formula  space group  method  theoretical band gap [eV]  measured
A15 Mo3Ir  -  PBEsol  0.00  band gap 0 eV (a metal, no gap)
TiV3O9  C2/m  r²SCAN+U  0.68  -
Mg2Al2Te2Se3  P-3m1  r²SCAN+rVV10  2.20  -
Y8Sc18SnN27  P-3m1  r²SCANh  0.00  -
rhombohedral barium titanate  -  HSE06  3.83  BaTiO3 (tetragonal, P4mm): band gap 3.2 eV
Cu2ZnSiSe2S2  C2  HSE06  2.47  -
ordered Cd0.5Zn0.5GeP2  I-4  HSE06  1.85  -
K2CuTaSe4  Fddd  DD-r²SCANH with spin-orbit coupling  3.57  -
Y5NiS4  I4/m  r2SCAN  0.00  -
GaAl31Si16Te16  P2  HSEsol  1.49  -
Ga5As3Te3  Pmm2  HSE06  0.35  -
NiCuAl  P3m1  r2SCAN  0.00  -